Computed values

According to PBE, Nd2Ir2O7 (Fd-3m) (+1.5% biaxial strain in the (001) plane) has a magnetic moment of 0.55 μB per atom. In the lab, FeCr2S4 (Fd-3m) at ambient pressure shows an ordered moment of 3.69 μB (for Fe, 4 K, neutron powder diffraction). At the LAK level, thiospinel iron chromium sulfide (at a pressure of 10 GPa) shows an average DOS within approximately ±0.4 eV of the Fermi level of 0.374 states/eV per atom, a spin polarisation near the Fermi level of 99.70 % and a maximum local spin moment of 3.383 μB. According to r²SCAN+D3(BJ), LaLuAl2O6 (I-42m) (at a pressure of 6 GPa) has an orientationally averaged effective hole mass (harmonic average) of 1.106 m_0. According to PBE, B2 zirconium cobalt (Pm-3m) has an average DOS within approximately ±0.2 eV of the Fermi level of 0.871 states/eV per atom, a mean carrier speed at the Fermi energy of 3.943 10⁵ m/s, a spin polarisation near the Fermi level of 26.61 % and a maximum local spin moment of 1.048 μB. According to PBE, Cs5RbBr6 (P2/m) (-2.4% uniaxial strain along [100]) has a longest Br bond length in the first coordination shell of 4.423 angstrom and a mean transverse normal strain of 0.737 %. In experiments on TiZn2 (P63/mmc), a = 5.064, c = 8.21 Å (MgZn2 type (C14), X-ray diffraction). According to PBEsol, C14 TiZn2 (P6_3/mmc) has a lattice parameter along the a axis of 4.982 angstrom, a unit cell dimension c of 8.021 angstrom, a volumetric mass density of 6.881 g cm⁻³, an average nearest-neighbor distance of 2.586 angstrom, a minimum distance from Ti to its nearest neighbors of 2.894 angstrom and a longest Ti bond length in the first coordination shell of 3.068 angstrom. According to PET-OMAD-S+D3(BJ) (machine-learned potential), Cd3SSeTe (Cm) has a ΔE_f of -0.45 eV per atom. According to optB88-vdW, GaAlSb2 (P-4m2) has an effective mass of electrons of 0.02 m_0. Experiment gives MgSiO3 (enstatite, Pbca) a band gap of 8.8 eV (300 K, normal-incidence specular reflectance). At the GW (G0W0 from PBE) level, magnesium metasilicate (MgSiO3) (R3c) shows a calculated direct band gap of 7.802 eV. At the LDA level, Zr6CoAl2 (P-62m) shows a calculated VBM–CBM gap of 0.00 eV. According to PBE, Ti3SiO8 (C2/m) (fixed Ge3SiO8 cell) has an orientationally averaged effective hole mass (harmonic average) of 2.099 m_0. At the PBE level, In4As3P (P-43m) shows a volume of 28.8 A^3/atom. At the LDA level, orthorhombic magnesium germanium nitride (under biaxial strain of -1% in the (001) plane) shows an orientationally averaged effective hole mass (harmonic average) of 0.629 m_0, a ΔE vs. the undeformed cell of 2.728 meV atom⁻¹ and an average in-plane stress (tensile positive) of -3.647 GPa. According to PBE, LaTiAl2O6 (I-42m) (at a pressure of 1.5 GPa) has a volume of 10.2 A^3/atom. At the optB86b-vdW level, LiH4CoO4 (P-1) shows a calculated direct band gap of 1.139 eV. According to WC, In2GaAlO6 (P-6m2) (-0.75% biaxial strain in the (0001) plane) has a calculated VBM–CBM gap of 1.88 eV. According to rSCAN, NiTi2 (Fm-3m) has an average DOS within approximately ±0.2 eV of the Fermi level of 1.590 states/eV per atom and a mean carrier speed at the Fermi energy of 2.118 10⁵ m/s. At the LDA level, Ga3AlP3Sb (Pmm2) shows an orientationally averaged effective hole mass (harmonic average) of 0.200 m_0, an isotropic shear modulus μ (Hill approximation) of 45.73 GPa and a Young's modulus (Voigt–Reuss–Hill average) of 115.0 GPa. At the PBEsol level, PtMgO2 (R-3m) shows a volume of 11.2 A^3/atom. When HFeO2 (Pnma) is measured, a = 9.951, b = 3.018, c = 4.598 Å (273 K, diffraction, on the paper's own axes). When HFeO2 (goethite, Pnma) is measured, the density is 4.268 g/cm³. At the PBE level, goethite (HFeO2) (FM spin arrangement) shows a lattice parameter along the a axis of 9.935 angstrom, a cell length b of 3.007 angstrom, a unit cell dimension c of 4.642 angstrom, a volumetric mass density of 4.255 g cm⁻³ and an average nearest-neighbor distance of 1.409 angstrom. According to PBE, Ni3Sb (Pmmn) (under uniaxial strain of -1% in the [001] direction) has a calculated VBM–CBM gap of 0.00 eV. According to LDA, Sn5Ge3 (P-43m) (remark: doubtful) has an average DOS within approximately ±0.2 eV of the Fermi level of 0.032 states/eV per atom. At the LDA level, TiVFe2 (P4/mmm) (under uniaxial strain of +3.6% in the [001] direction) shows an average DOS within approximately ±0.2 eV of the Fermi level of 1.106 states/eV per atom, a mean carrier speed at the Fermi energy of 2.169 10⁵ m/s, a spin polarisation near the Fermi level of 26.00 % and a maximum local spin moment of 0.307 μB. In the lab, unstrained NiS (P63/mmc) shows an ordered moment of 1.66 μB (for Ni, 4.2 K, neutron powder diffraction). At the PBEsol level, nickel(II) sulfide (NiS) (P6_3/mmc) (fixed NiSe cell) shows an average DOS within approximately ±0.2 eV of the Fermi level of 0.842 states/eV per atom, a mean carrier speed at the Fermi energy of 3.197 10⁵ m/s and a maximum local spin moment of 0.000 μB.